Simulation summary

Calculations on EuSnF7(001) in P2_1 (film thickness 8.1 Å) with r2SCAN meta-GGA yield a largest atomic spin magnetic moment of 5.911 μ_B.
Calculations on V3W3Cr2 in Immm with DFT (PBEsol) yield a volume of 13.5 Å³ per atom.
With PET-OMat-S (machine-learned potential), we obtain for a Zn-on-Ag substitution (Zn_Ag) (next to 4 Ag and 8 Al) in Ag3Al5 in P-4m2 (1/12 substitution) a ΔE_sub of 0.18 eV.
Calculations on Mg3Y2Sc(110) in P4/mmm (film thickness 5.2 Å) with r2SCAN meta-GGA yield a computed energy band gap of 0.00 eV.
Calculations on a neutral S-on-Br antisite defect (S_Br) in a sheet of ZrSHBr (cell size N_atoms = 48) with DFT (PBEsol) (remark: doubtful) yield a work function of 6.64 eV.
With HSE12s, we obtain for stannite-type Zn2CuGaS4 a volume of 19.5 Å³ per atom. In the lab, it shows a volume of 19.03 Å³/atom (299 K, diffraction).
With r2SCAN meta-GGA, we obtain for Ti2Sn(10-10) in P6_3/mmc (film thickness 4.1 Å) a surface energy γ of 1.77 J/m^2.
With r2SCAN meta-GGA, we obtain for a neutral Si vacancy (V_Si) (14-fold site) in TiTaNi2Si2 in Amm2 (cell size N_atoms = 24) a D(E) averaged from about 0.4 eV below to about 0.4 eV above EF of 0.613 states/eV per atom.
With DFT-LDA, we obtain for ordered Cs2S0.5Se0.5 in R-3m a computed energy band gap of 1.60 eV.
Calculations on YbNi4P2(001) in P4_2/mnm (film thickness 3.5 Å) with MACE-MPA-0 (machine-learned potential) yield a surface energy γ of 1.59 J/m^2.
With DFT (PBEsol), we obtain for a neutral vanadium-on-Co antisite defect in V4Fe3Co in P4/mmm (cell size N_atoms = 32) a D(E) averaged from about 0.4 eV below to about 0.4 eV above EF of 1.271 states/eV per atom, a DOS spin polarization near EF of 41.53 %, a net spin magnetisation per cell of 13.06 μ_B and a largest atomic spin magnetic moment of 1.135 μ_B.
Calculations on a neutral Ir vacancy (V_Ir) (site 1 of 3) in Ir5In3 in Cmmm (cell size N_atoms = 32) with r2SCAN meta-GGA yield a D(E) averaged from about 0.4 eV below to about 0.4 eV above EF of 0.700 states/eV per atom.